Computed values

According to GAM, Co2Cu4Al [No. 12] (-1% isotropic strain within the (001) plane) has a net magnetization of 0.4 μB per atom. According to DFT-HSE06, Mn2Fe2CoNi3 [No. 69] (remark: doubtful: the cells may differ in a second way, such as a distortion that only some of them made, so their differences needn't come from the stated change) has a net magnetization of 0.2 μB per atom. As measured, MnAlGe (P4/nmm) has a net moment of 0.567 μB/atom (extrapolated to 0 K, by magnetisation measurements, on a single crystal). According to rev-vdW-DF2+SOC, C38-type MnAlGe (+1% [100] uniaxial strain, lateral dimensions fixed) has a net magnetization of 0.6 μB per atom. According to r2SCAN+rVV10, hexagonal Mn3Sn has a net magnetization of 2.8 μB per atom. In experiments on Fe3Pt (Pm-3m), the saturation moment per atom is 2.2 μB (Cu3Au (L1_2) type, ordered, extrapolated to 0 K, magnetization). At the MVS level, L12-ordered Fe3Pt shows a net magnetization of 2.3 μB per atom. According to DFT (LDA), Ti5FeZn4 [No. 123] (at the lattice parameters of Zr5FeZn4) has a net magnetization of 0.0 μB per atom. According to HISS, Co5In2Ni [No. 160] (remark: doubtful: the cells may be in different spin or electronic states, so their differences needn't come from the stated change) has a net magnetization of 1.4 μB per atom. According to DFT-PBEsol, TiCoCu [I4mm] has a net magnetization of 0.1 μB per atom. At the DFT-HSE06 level, CsRb3Gd4S8 [R-3m] (on the lattice of CsRb3Gd4Se8) shows a net magnetization of 1.8 μB per atom. According to rVV10, NbMn2Te6 [No. 12] (under biaxial strain of +1.6% in the (010) plane, other dimensions fixed) has a net magnetization of 0.5 μB per atom. Experiment gives MnPtGe (P-62c) a saturation moment per atom of 1.1 μB (powder, 1.8 K, SQUID magnetometry). According to HISS, MnPtGe [No. 194] has a net magnetization of 1.4 μB per atom. At the DFT-r2SCAN level, RbFeF6 [R-3m] (spins up-up-down) shows a net magnetization of 0.1 μB per atom. At the DFT (LDA) level, Ni3In [P63/mmc] (+4.5% biaxial strain in the (0001) plane) shows a net magnetization of 0.1 μB per atom. At the PBEsol+SOC level, BaAl2V2O8 [P-3] shows a net magnetization of 0.2 μB per atom. When NpFe2 (Fd-3m) is measured, the saturation moment per atom is 0.867 μB (cubic Laves phase (MgCu2 type), magnetization). According to DFT-r2SCAN, NpFe2 [No. 227] (remark: doubtful: the run may have ended in a false, metastable or unconverged electronic or spin state) has a net magnetization of 2.1 μB per atom. At the DFT-PBEsol level, AgCu4CoSn2 [No. 25] (-1% isotropic strain within the (010) plane) (remark: doubtful) shows a net magnetization of 0.1 μB per atom.